## rhombohedral Mn6Te5S (R32)
HSE06 results
remark: not the ground state; doubtful: it relaxed to a cell whose proportions differ from the given one's by over 8%
net spin moment: 2.50 μB/atom

## tetragonal Pd4Zn3Al intermetallic (I4/mmm)
r2SCAN+SOC results
average DOS within approximately ±0.2 eV of the Fermi level: 0.349 states/eV per atom

## LaRhPdSbAs (P4/nmm), -4.5% biaxial strain in the (001) plane
WC results
remark: doubtful
average DOS within approximately ±0.2 eV of the Fermi level: 0.453 states/eV per atom

## Sr2NiO2Cl2 (I4/mmm), spins alternating (001) planes
PBEsol results
lattice parameter along the a axis: 3.855 Å
lattice parameter c: 16.00 Å
ρ: 4.704 g/cm3
average nearest-neighbor distance: 2.404 Å
lab value: Sr2NiO2Cl2 (I4/mmm): a = 4.039 Å (295 K, synchrotron powder XRD)